Simulation summary

[TPSSh] tetragonal lead titanium oxide, -1% isotropic strain within the (110) plane: calculated VBM–CBM gap = 2.56 eV
[GGA-PBEsol] CdGeTeO6 [No. 149]: calculated VBM–CBM gap = 1.88 eV
[GGA-PBEsol] CaGeTeSe [No. 10]: calculated VBM–CBM gap = 1.26 eV
[DFT-LDA] wolframite-type scandium orthoniobate [No. 13]: calculated VBM–CBM gap = 3.65 eV [expt.: band gap 4.8 eV (monoclinic wolframite-type, powder, UV-vis diffuse reflectance)]
[HSE] Zn2SrO3 [No. 71]: calculated VBM–CBM gap = 2.92 eV
[HISS] Sn2NbBa3O9 [No. 164]: calculated VBM–CBM gap = 0.00 eV
[HSE12s] quartz-type germanium oxide, uniaxially strained by +0.8% along [1-100]: calculated VBM–CBM gap = 5.90 eV [expt.: unstrained GeO2 (hexagonal, quartz type, P3121): band gap 6.6 eV]
[HSE] Ag2Hf [No. 191], constrained to the HfCu2 lattice: calculated VBM–CBM gap = 0.00 eV
[mBEEF] Al2ScYN4 [No. 12], -1.2% isotropic strain within the (010) plane: calculated VBM–CBM gap = 1.30 eV
[MS0] Au2ZnGa2 [P-3m1]: calculated VBM–CBM gap = 0.00 eV
[HSE] B2PBi [No. 160], constrained to the B2PSb lattice: calculated VBM–CBM gap = 0.41 eV
[HSE12s+SOC] Pt3SSe3Te2 [No. 156]: calculated VBM–CBM gap = 0.00 eV
[r2SCAN+rVV10] B1 aluminium nitride, -2% isotropic strain within the (110) plane: calculated VBM–CBM gap = 5.15 eV [expt.: unstrained AlN (2H, P63mc): band gap 6.2 eV (300 K)]
[r2SCAN-L] ScAlN2 [R-3m], +1% biaxial strain in the (0001) plane: calculated VBM–CBM gap = 0.73 eV
[HSE] hexagonal cadmium(II) telluride, +3% biaxial (11-20) strain at constant perpendicular cell length: calculated VBM–CBM gap = 1.25 eV [expt.: CdTe (P63mc): band gap 1.47 eV (film, UV-Vis absorption)]
[HSE] Mo2Zr5 [No. 139]: calculated VBM–CBM gap = 0.00 eV
[HSE] Ga3ZnSr2 [No. 8]: calculated VBM–CBM gap = 0.00 eV
[MS1] RhCu3 [No. 194]: calculated VBM–CBM gap = 0.00 eV
[HISS+SOC] Ag2GeSe2Te [Cmc21]: calculated VBM–CBM gap = 1.14 eV
[LDA (VWN)] AlZnSbTe [No. 160]: calculated VBM–CBM gap = 0.94 eV
[mBEEF] PbSnGe2Te6 [No. 149]: calculated VBM–CBM gap = 0.00 eV
[HSE] NbMoRuC [P-6m2]: calculated VBM–CBM gap = 0.00 eV
[WC] Al3Co2Mg [No. 123]: calculated VBM–CBM gap = 0.00 eV
[rMS-RPBEl] B2PAs [No. 115], uniaxially strained by -3.6% along [100]: calculated VBM–CBM gap = 0.84 eV